First-principles data

crystal, space group, system, method, remark, result, observed
HfZrSi₂O₈, I4̄m2, under biaxial strain of +3% in the (001) plane, mBJ, -, calculated smallest direct gap 5.918 eV, -
TaVS5, P2/m, -, PET-MAD-S 1.6 (machine-learned potential), -, volume 20 Å³/atom, -
VW2Mo3C6, P3m1, -, MACE-MPA-0 (machine-learned potential), -, elastic constant C44 155.0 GPa; Poisson's ratio (Hill average) 0.301; longitudinal speed of sound in a polycrystal 7.876 km/s; transverse speed of sound in a polycrystal 4.202 km/s; elastic Debye temperature 646.1 K, -
cubic ZrC, -, -, DFT-r2SCAN, -, volume 13 Å³/atom, "volume 12.98 Å³/atom (298 K, diffraction)"
TiN, -, under biaxial strain of +1.5% in the (001) plane, AM05, -, volume 10 Å³/atom, unstrained TiN (Fm-3m): volume 9.51 Å³/atom (diffraction)
Sb₄NBr, P3m1, using the Sb₄NI cell parameters, rev-vdW-DF2, -, density of states within about 0.4 eV of the Fermi level 0.401 states/eV per atom, -
portlandite (CaH₂O₂), -, under biaxial strain of +0.75% in the (0001) plane, PBE+D3(BJ), -, lattice constant a 3.615 Å; lattice constant c 4.737 Å; density 2.295 g/cm³; mean distance to the nearest neighbour 1.254 Å; shortest distance from O to its first shell of neighbours 0.973 Å; longest distance from O to its first shell of neighbours 0.973 Å, "unstrained CaH2O2 (portlandite, P-3m1): a = 3.585, c = 4.895 Å, density 2.24 g/cm³"
orthorhombic PtSi, Pnma, under biaxial strain of -1% in the (001) plane, DFT-PBEsol, -, "density of states within about 0.2 eV of the Fermi level 0.238 states/eV per atom; energy relative to the unstrained cell 2.817 meV/atom; mean in-plane stress, positive in tension -2.950 GPa", -
NiAg₃, I4/mmm, -, DFT-PBE, doubtful, density of states within about 0.2 eV of the Fermi level 0.505 states/eV per atom, -
CoCl2, C2/m, -, DFT-r2SCAN, not the ground state, magnetic moment 0.0 μB/atom, -
SnMgO₂, P4mm, -, WC, -, calculated smallest direct gap 1.968 eV, -
AuPtCd2Pb2, F222, -, AM05, -, volume 22 Å³/atom, -